DFT results

At the PBEsol level, CaVCrB6 in Imm2 (-0.8% biaxial strain in the (001) plane) shows a DOS within ~0.2 eV of EF of 0.367 states/eV per atom, a total energy per atom referenced to zero strain of 1.633 meV per atom and a ⟨σ∥⟩ (tension positive) of -3.587 GPa.
At the PET-OMat-S (machine-learned potential) level, MnFe3 in R-3m (+2.4% uniaxial strain along [0001]) shows an atomic volume of 11.3 Å³ per atom.
According to MACE-MPA-0 (machine-learned potential), monoclinic In2S3 in Cc (-3% axial strain in the [010] direction) has an atomic volume of 27.1 Å³ per atom. Experimentally, unstrained In2S3 (R-3c) has a volume of 21.83 Å³/atom (diffraction).
According to MACE-MPA-0 (machine-learned potential), LiNbRhAl in F-43m has a Hill-averaged shear modulus GH of 93.78 GPa, an E_VRH of 236.4 GPa, an elastic stiffness c11 of 246.3 GPa, an elastic stiffness c12 of 123.4 GPa, an elastic stiffness c44 of 124.5 GPa and a Poisson's ratio (Voigt–Reuss–Hill average) of 0.260.